Simulation summary

[PET-OMAD-S (machine-learned potential)] BaPd (space group Cmcm) (remark: without LO-TO splitting): highest zone-center phonon = 124 cm⁻¹
[PET-OMat-S (machine-learned potential)] HgBeS₂ (space group R3m) (remark: without LO-TO splitting): highest zone-center phonon = 581 cm⁻¹
[GGA-PBEsol] PdRb₂C₂ (space group P3̄m1) (remark: without LO-TO splitting): highest zone-center phonon = 1823 cm⁻¹; vs lab value: highest zone-centre phonon = 1842 cm⁻¹ (powder, Raman)
[GGA-PBEsol] B₃N₂P (space group I4̄m2) (remark: without LO-TO splitting): highest zone-center phonon = 1035 cm⁻¹
[PET-OMAD-S (machine-learned potential)] TaGa3 (space group I4/mmm) (remark: without LO-TO splitting): highest zone-center phonon = 218 cm⁻¹
[PET-OMAD-S (machine-learned potential)] PtZrGe (space group F4̄3m) (remark: without LO-TO splitting): highest zone-center phonon = 211 cm⁻¹
[PET-OMAD-S (machine-learned potential)] TaHfCN (space group P4/mmm) (remark: without LO-TO splitting): highest zone-center phonon = 606 cm⁻¹
[GGA-PBEsol] LiKS (space group P4/nmm) (remark: without LO-TO splitting): highest zone-center phonon = 410 cm⁻¹
[GGA-PBEsol] TaMo (space group Pm-3m) (remark: without LO-TO splitting): highest zone-center phonon = 229 cm⁻¹
[PET-OMAD-S (machine-learned potential)] C54 TiSi2 (space group Fddd) (remark: without LO-TO splitting): highest zone-center phonon = 426 cm⁻¹
[PET-OMAD-S (machine-learned potential)] wolframite-type TaScO₄ (space group P2/c) (remark: without LO-TO splitting): highest zone-center phonon = 808 cm⁻¹
[GGA-PBEsol] rock-salt SnAs, external pressure of 1.5 GPa (remark: without LO-TO splitting): highest zone-center phonon = 106 cm⁻¹